{"formula": "ordered Ba0.5Sr0.5HfO3", "sg": "P4/mmm", "case": "ε_[001] = -0.5%, uniaxial", "xc": "PBE", "atomic volume [A^3/atom]": 14.4}
{"formula": "Ni2InSb", "sg": "Fm-3m", "case": "at 2 GPa", "xc": "MACE-MPA-0 (machine-learned potential)", "atomic volume [A^3/atom]": 16.1}
{"formula": "Ti2Si3C3Sn2", "sg": "R3m", "xc": "rev-vdW-DF2", "atomic volume [A^3/atom]": 15.5}
{"formula": "ordered CoNiSi0.5Ge0.5", "sg": "Pm", "case": "ε_[001] = -0.75%, uniaxial", "xc": "PET-OMat-S (machine-learned potential)", "atomic volume [A^3/atom]": 11.2}
{"formula": "ordered In0.5Ga0.25Al0.25As", "sg": "P-4m2", "xc": "SevenNet-l3i5 (machine-learned potential)", "atomic volume [A^3/atom]": 26.6}
{"formula": "ordered InAs0.5Sb0.5", "sg": "P-4m2", "case": "ε_biax = +3% in the (001) plane", "xc": "PET-OMAD-S (machine-learned potential)", "atomic volume [A^3/atom]": 32.0}
{"formula": "LiAuS", "sg": "Fddd", "case": "+3% biaxial strain in the (100) plane", "xc": "LDA", "atomic volume [A^3/atom]": 18.0, "observed": "unstrained LiAuS (Fddd): volume = 18.69 Å³/atom (153 K, diffraction)"}
{"formula": "ordered Zr0.5Ti0.5Si", "sg": "Pmn2_1", "case": "ε_biax = +1% in the (001) plane", "xc": "PBEsol", "atomic volume [A^3/atom]": 16.2}
{"formula": "ZrLi2TeO6", "sg": "R3", "case": "ε_biax = +0.8% in the (0001) plane", "xc": "r2SCAN+D3(BJ)-ATM+SOC", "atomic volume [A^3/atom]": 10.7, "observed": "unstrained ZrLi2TeO6 (R3): volume = 10.70 Å³/atom (diffraction)"}
{"formula": "Ni3Pt", "sg": "C2/m", "case": "ε_[001] = -0.5%, uniaxial", "xc": "PBE", "atomic volume [A^3/atom]": 12.2}
{"formula": "ordered Hf0.4Ti0.6N", "sg": "R-3m", "case": "ε_biax = +2% in the (0001) plane", "xc": "CHGNet 0.3.0 (machine-learned potential)", "atomic volume [A^3/atom]": 10.6}
{"formula": "MnSe", "sg": "P6_3/mmc", "case": "ε_biax = +1% in the (10-10) plane", "xc": "PBEsol", "atomic volume [A^3/atom]": 17.9, "observed": "unstrained MnSe (P63mc): volume = 24.70 Å³/atom (diffraction)"}
{"formula": "ordered Cd0.75Hg0.25S0.25Te0.75", "sg": "Pm", "xc": "PET-OMAD-S (machine-learned potential)", "atomic volume [A^3/atom]": 31.8}
{"formula": "ordered Cd0.2Zn0.8S", "sg": "R3m", "xc": "Stillinger-Weber (force field)", "atomic volume [A^3/atom]": 20.7}
{"formula": "NiTiGe2", "sg": "Pmn2_1", "xc": "PBE", "atomic volume [A^3/atom]": 15.1}
{"formula": "CSi7", "sg": "R3", "xc": "PET-OMAD-S (machine-learned potential)", "atomic volume [A^3/atom]": 15.5}
{"formula": "ordered BaS0.5Te0.5", "sg": "R-3m", "case": "ε_biax = -1.5% in the (0001) plane", "xc": "r²SCAN", "atomic volume [A^3/atom]": 37.6}
{"formula": "KSrZrNbO6", "sg": "P42/mmc", "xc": "PBEsol", "atomic volume [A^3/atom]": 13.4}
{"formula": "Ru2Sn3", "sg": "P-4c2", "xc": "PBEsol", "atomic volume [A^3/atom]": 18.8, "observed": "volume = 18.88 Å³/atom (diffraction)"}
{"formula": "ordered Ge0.25Si0.75O2", "sg": "Immm", "xc": "PET-OMAD-S+D3(BJ) (machine-learned potential)", "atomic volume [A^3/atom]": 8.1}
{"formula": "Cr2CuBa2P4", "sg": "Ibam", "xc": "PBE", "atomic volume [A^3/atom]": 21.8}
{"formula": "NbInC2", "sg": "P6_3mc", "case": "ε_biax = -3% in the (0001) plane", "xc": "PET-MAD-S 1.6+D3(BJ) (machine-learned potential)", "atomic volume [A^3/atom]": 14.9}
{"formula": "zinc-blende HgSe", "xc": "MACE-MPA-0 (machine-learned potential)", "atomic volume [A^3/atom]": 31.1, "observed": "volume = 28.15 Å³/atom (diffraction)"}
{"formula": "Sr3HfZr2O9", "sg": "P4/mmm", "case": "+1% uniaxial strain along [001]", "xc": "revTPSS", "atomic volume [A^3/atom]": 14.3}